DFT results

* ordered In0.5Ga0.25Al0.25P (space group P3m1): DFT-PBE volume per atom 23.6 Å³ per atom
* HgTi3 (space group Pm-3m): DFT-PBE volume per atom 17.7 Å³ per atom; vs lab value: volume = 18.07 Å³/atom (diffraction)
* orthorhombic dinickel silicide, +1% uniaxial strain along [001]: DFT-PBEsol volume per atom 10.7 Å³ per atom; vs lab value: unstrained Ni2Si (Pnma): volume = 10.92 Å³/atom (diffraction)
* VWCN (space group P3m1): DFT-PBEsol volume per atom 9.5 Å³ per atom
* A15 Ta3Au (space group Pm-3n), -3% biaxial strain in the (110) plane: SevenNet-0 (machine-learned potential) volume per atom 17.8 Å³ per atom; vs lab value: unstrained Ta3Au (Pm-3n): volume = 17.78 Å³/atom (diffraction)
* NbAg2 (space group I4/mmm), at 9 GPa: PET-OMat-S (machine-learned potential) volume per atom 16.6 Å³ per atom
* MgPdTe4 (space group P2_1/c): SevenNet-0 (machine-learned potential) volume per atom 27.1 Å³ per atom
* ordered Si2.5Ge0.5N4 (space group Cc): GFN1-xTB (tight binding) volume per atom 11.6 Å³ per atom
* TaCrH (space group Amm2): DFT-PBEsol volume per atom 10.4 Å³ per atom
* CoFe (space group Pm-3m): MACE-MPA-0 (machine-learned potential) (remark: doubtful: the cells may differ in a second way, such as a distortion that only some of them made, so their differences needn't come from the stated change) volume per atom 11.7 Å³ per atom; vs lab value: volume = 11.66 Å³/atom (diffraction)
* HfPdGe (space group P4/nmm): DFT (r2SCAN) volume per atom 18.1 Å³ per atom
* PtCu3Al8 (space group C222), -1% biaxial strain in the (100) plane: EAM (force field) volume per atom 15.9 Å³ per atom
* ordered Ta3Ge0.5Si0.5 (space group Pm-3): SevenNet-0 (machine-learned potential) volume per atom 17.1 Å³ per atom
* vacancy-ordered double perovskite potassium hexachlorotitanate(IV): DFT-PBE volume per atom 26.4 Å³ per atom; vs lab value: volume = 26.08 Å³/atom (diffraction)
* InNa3Se2 (space group Pmmm), at 1 GPa: WC (remark: doubtful: the k-mesh, or the interpolation on it, may be too coarse) volume per atom 29.7 Å³ per atom
* ordered CdS0.25Se0.25Te0.5 (space group Pm), -3% biaxial strain in the (001) plane: PET-OMat-S (machine-learned potential) volume per atom 31.1 Å³ per atom
* AlBSF4 (space group F-43m): DFT-PBEsol volume per atom 11.5 Å³ per atom
* FePt3Ni2 (space group Pmmm): PET-OMat-S (machine-learned potential) volume per atom 13.6 Å³ per atom
* La3RuAl2O9 (space group P4/mmm): DFT-PBE volume per atom 11.6 Å³ per atom
* NiCu2Zn (space group P4/mmm), +3% uniaxial strain along [001]: DFT-PBE volume per atom 12.1 Å³ per atom; vs lab value: unstrained NiCu2Zn (P4/mmm): volume = 12.01 Å³/atom (diffraction)
* Li4Cu3FeF12 (space group P-1): PBE+U volume per atom 10.9 Å³ per atom
* tetragonal LaOBiS2: r2SCAN+rVV10 volume per atom 22.7 Å³ per atom
* Al4SiO8 (space group C2/m), at 1.5 GPa: vdW-DF-C09 volume per atom 9.6 Å³ per atom
* HfVN2 (space group P4/mmm): SevenNet-l3i5 (machine-learned potential) volume per atom 10.5 Å³ per atom
* edgarbaileyite (Hg6Si2O7), +1.6% uniaxial strain along [100]: PET-MAD-S 1.6+D3(BJ) (machine-learned potential) volume per atom 16.6 Å³ per atom; vs lab value: unstrained Hg6Si2O7 (C2/m): volume = 16.74 Å³/atom (diffraction)
* RuCoSi2 (space group P21), -3% biaxial strain in the (001) plane: DFT-PBEsol volume per atom 11.5 Å³ per atom
* PbSi5C4Ge2 (space group P3m1): DFT-PBEsol volume per atom 15.0 Å³ per atom
* ordered Hg0.25Zn0.75S (space group Pm): Stillinger-Weber (force field) volume per atom 21.1 Å³ per atom
* In2BN3 (space group P6_3mc): DFT-PBEsol volume per atom 12.2 Å³ per atom
* Pb2AlNbO6 (space group P4/mmm): SevenNet-l3i5 (machine-learned potential) volume per atom 12.7 Å³ per atom
* InGaAlN3 (space group Imm2): DFT-PBE volume per atom 10.5 Å³ per atom
* Sr2ZrTiO6 (space group I4/m): DFT-PBEsol volume per atom 12.8 Å³ per atom